DFT results

With DFT (LDA), we obtain for TiIr₂Al (#225) a volume of 14 Å³ per atom. Calculations on LuIn₃C₃ (#194) with PET-OMat-S (machine-learned potential) yield a bulk modulus of 106 GPa. Calculations on Ge₂MgS₂Te (#164) with MACE-MPA-0 (machine-learned potential) yield a formation energy of -0.5 eV per atom. Calculations on C2H6Se6 (P21/c) (-1% uniaxial strain along [010]) with HSE06+D3 yield a computed band gap of 1.4 eV. With PBEsol+DMFT, we obtain for BaMnBi₂O₈ (#12) a largest lasting moment of a d shell in the paramagnet of 2.898 μB and a largest instantaneous moment of a d shell of 3.115 μB. With SCAN+rVV10, we obtain for beta-cristobalite SiO₂ (#122) a volume of 15 Å³ per atom. As measured, SiO2 (P3221) has a volume of 12.56 Å³/atom (298 K, diffraction). Calculations on Hf2SnGeO8 (Imm2) with DFT-r2SCAN yield an energy relative to the Immm order of 24.94 meV/atom. With DFT-PBEsol, we obtain for trirutile Li₂TiF₆ (under 6 GPa) a static dielectric constant of 7. With HISS, we obtain for TlScF₆ (#148) a computed smallest direct gap of 7.845 eV. With DFT-HSE06, we obtain for Nb16CuPt (Cmmm) (+0.8% biaxial strain in the (010) plane) a volume of 17 Å³ per atom. Calculations on C₆H₁₁NO₂ (#2) (+1% [010] uniaxial strain) with PET-MAD-S 1.6+D3(BJ) (machine-learned potential) yield an energy relative to the unstrained cell of -0.211 meV/atom. Calculations on YInMn₂O₇ (#74) with DFT-r2SCAN yield a density of 5.984 g/cm³, a mean distance to the nearest neighbour of 1.952 Å, a lattice constant a of 6.896 Å, a lattice constant b of 6.990 Å, a lattice constant c of 9.801 Å and a mean distance from the Mn site to its 6 nearest neighbours of 1.898 Å. With DFT-r2SCAN, we obtain for cubic KCdF3 (Pm-3m) a median energy of the optical transitions of 14.20 eV. With OFR2, we obtain for ScHfN (#187) (under 10 GPa) a volume of 14 Å³ per atom. With MACE-MPA-0 (machine-learned potential), we obtain for YLuO3 (Pnma) a volume of 14 Å³ per atom. Calculations on C₉H₅F₃MoO₃ (#1) with rVV10 (remark: without LO-TO splitting) yield a highest zone-center phonon frequency of 3188 cm⁻¹. Measurements on C9H5F3MoO3 (P1) find a highest zone-centre phonon of 3126 cm⁻¹ (ATR infrared spectroscopy). Calculations on Zr₂BP (#63) with DFT-r2SCAN yield a bulk modulus of 125 GPa. Calculations on SrTiNiAs2 (I-4m2) (on the lattice of SrVNiAs2) with DFT-HSE06 (remark: doubtful) yield a computed smallest direct gap of 0.590 eV. With HSE06+D3, we obtain for SeO2Cl2 (Fdd2) (at 4 GPa) a computed smallest direct gap of 4.300 eV. With DFT-PBEsol, we obtain for Mn₆RuPd (#200) (at the lattice parameters of V₆RuPd) a computed band gap of 0.0 eV. Calculations on Pb2CdHgSe4 (I-42m) with DFT-PBEsol yield a lowest optical phonon at the zone centre (negative if imaginary) of 19.63 cm⁻¹. Calculations on ZnPbHg6S8 (Pm) with M05 yield a computed band gap of 1.9 eV. With PET-OMat-S (machine-learned potential), we obtain for MnV₂Te₄ (#8) (remark: doubtful: it relaxed to a cell whose proportions differ from the given one's by over 8%) a formation energy of -0.3 eV per atom. Calculations on Ni₆Cu₂Sn₄BiSb (#1) with PET-OMat-S (machine-learned potential) yield a volume of 17 Å³ per atom. Calculations on Y2Ru3Cu (R-3m) (+3.6% biaxial strain in the (0001) plane, other dimensions held) with DFT-r2SCAN yield a mean distance to the nearest neighbour of 2.842 Å, a shortest distance from Y to its first shell of neighbours of 3.158 Å and a longest distance from Y to its first shell of neighbours of 3.341 Å. With HSE12, we obtain for IrGe (#216) a longitudinal speed of sound in a polycrystal of 3.857 km/s, a transverse speed of sound in a polycrystal of 1.110 km/s and an elastic Debye temperature of 137.9 K. Experiment gives IrGe (orthorhombic MnP-type, Pnma) a Debye temperature of 158 K (ceramic, calorimetric, low-temperature specific heat fit below 6 K). Calculations on C₆H₅NO₂ (#2) (under 2 GPa) with rVV10 (remark: doubtful: two programs disagree under rVV10) yield a volume of 8 Å³ per atom. Measurements on C6H5NO2 (P-1) at ambient pressure find a volume of 9.91 Å³/atom (295 K, diffraction). Calculations on Cs₂UO₂Cl₄ (#12) (ε_biax = +0.75% in the (001) plane) with DFT-HSE06 (remark: doubtful: the differences between the cells may be largely numerical noise or rounding) yield a hole mass (harmonic mean over directions) of 4.254 m_e. Calculations on C₄HN₅ (#14) (ε_biax = +2.4% in the (010) plane) with rVV10 yield a volume of 12 Å³ per atom. Experiment gives unstrained C4HN5 (P21/c) a volume of 12.72 Å³/atom (200 K, diffraction). With DFT-PBEsol, we obtain for a two-dimensional crystal of ordered PbSe₀.₅Te₀.₅ (at the lattice parameters of Sn₂SeTe) a share of 589 nm light that the free film absorbs of 30.59 % and a share of 193 nm light that the free film absorbs of 6.736 %. Calculations on ZnGaAlSe₄ (#82) with HSE06@PBE yield a computed smallest direct gap of 2.873 eV. Calculations on Ni3AgSn2Sb (Cm) (at 8 GPa) with SevenNet-l3i5 (machine-learned potential) yield a volume of 16 Å³ per atom.